Computed values

Ga5AlN6 (Cm), biaxial ε∥ = -1.6%, (001) plane; PBEsol; maximum distance from Al to its first-shell neighbors: 1.892 Å; ε⊥ (normal to the (001) plane): 1.209 %
PbZnTe2, sheet; PBE; min. optical phonon freq. at Γ (imag. as negative): 18.35 cm⁻¹
Sr2ZrSnO6 (P4/mmm), P = 6 GPa; PBEsol; lattice constant a: 5.711 Å; length of lattice vector c: 4.066 Å; density: 6.025 g/cm3; nearest-neighbor distance averaged over all atoms: 2.184 Å; avg. NN distance at the Zr site (6 neighbors): 2.032 Å
NiAl (nickel monoaluminide) (C2/m), biaxial ε∥ = +2%, (010) plane; PET-MAD-S 1.6 (machine-learned potential); cell volume per atom: 12 Å³/atom; vs experiment: unstrained NiAl (Pm-3m): volume 11.96 Å³/atom (diffraction)
Ga4B3Sb7 (R3m); r2SCAN; ΔHf: 0.2 eV atom⁻¹
NbP (niobium monophosphide) (P6_3/mmc), relaxed from the NiAs structure type; r2SCAN; D(E) averaged from about 0.2 eV below to about 0.2 eV above EF: 0.389 states/eV per atom
HfNbTi2O8 (Pmmm), -1% biaxial strain in the (001) plane; r2SCAN; D(E) averaged from about 0.4 eV below to about 0.4 eV above EF: 0.359 states/eV per atom; strain-induced change in total energy: 4.348 meV per atom; mean in-plane stress (negative in compression): -5.971 GPa
Cu3Au5 (I4/mmm), -2.4% uniaxial strain along [110], other dimensions held; PBEsol; D(E) averaged from about 0.2 eV below to about 0.2 eV above EF: 0.276 states/eV per atom; strain-induced change in total energy: 6.108 meV per atom; σ (uniaxial, tension positive): -5.284 GPa
HfTi3Si4 (Pm), biaxial ε∥ = -1%, (001) plane; LDA; D(E) averaged from about 0.2 eV below to about 0.2 eV above EF: 0.305 states/eV per atom
CaTiCd4Sb4 (P2/m); rSCAN; net magnetization: 0.2 Bohr magnetons per atom
wurtzite aluminium arsenide (P6_3mc); r2SCAN; GH: 43.76 GPa; E_VRH: 110.1 GPa; second-order elastic constant C11: 140.2 GPa; second-order elastic constant C12: 50.95 GPa; second-order elastic constant C13: 34.76 GPa; vs experiment: AlAs (F-43m): shear modulus 44 GPa, Young's modulus 116 GPa
Th2Sn3Bi3 (R-3m), [0001] axis strained by +3%, remaining dimensions unchanged; PBEsol (remark: doubtful); D(E) averaged from about 0.2 eV below to about 0.2 eV above EF: 0.679 states/eV per atom